Calculations on LuPb (Cmcm) (on the lattice of ScPb) with HSE yield a frequency of the lowest Γ-point optical mode (negative values denote imaginary frequencies) of 39.30 cm⁻¹.
With GGA-PBEsol, we obtain for Pt1 Ti1 Zr1 (I4mm) a compression modulus of 161 GPa.
With r2SCAN+rVV10, we obtain for Fe4 Ta1 Ti1 (F-43m) (remark: doubtful) a net spin moment of 1.2 μ_B/atom.
With AM05, we obtain for Al2 C4 Ti3 W3 (P3m1) a computed bandgap of 0.0 eV.
With r²SCAN, we obtain for IrPdNi2Ge2 (P4mm) a mass per unit volume of 11.73 g cm⁻³, an average nearest-neighbour interatomic distance of 2.392 angstrom, a unit cell dimension a of 3.580 angstrom, a lattice parameter c of 6.200 angstrom and an average Ir-site bond length (13 nearest neighbors) of 2.817 angstrom.
With MACE-MPA-0 (machine-learned potential), we obtain for Hf1 Nb1 (Fd-3m) a ΔHf of 0.1 eV atom⁻¹.
Calculations on O3 Sc2 (Immm) with HSE yield an average volume per atom of 13 Å^3/atom. In the lab, O3 Sc2 (Ia-3) shows a volume of 11.89 Å³/atom (296 K, diffraction).
With LDA (VWN), we obtain for Al9 Nb2 Ti1 (Fmmm) (external pressure of 10 GPa) a DOS near EF (about ±0.4 eV) of 0.274 states/eV per atom.
With MS0, we obtain for F6 Lu1 Zr1 (Fm-3m) a DOS near EF (about ±0.2 eV) of 1.125 states/eV per atom.
With SCAN+rVV10, we obtain for ordered MgSn0.5Ge0.5P2 (I-4) a directional harmonic mean hole mass ⟨1/mh*⟩⁻¹ of 0.327 m0.
Calculations on Hf2 N3 Ru1 (Immm) with r2SCAN+SOC (remark: doubtful: it includes the strain energy of another functional's geometry) yield a ΔHf of -1.2 eV atom⁻¹.
Calculations on C1 Ge6 Si1 (P3m1) with PET-OMAD-S (machine-learned potential) yield a frequency of the lowest Γ-point optical mode (negative values denote imaginary frequencies) of 48.26 cm⁻¹.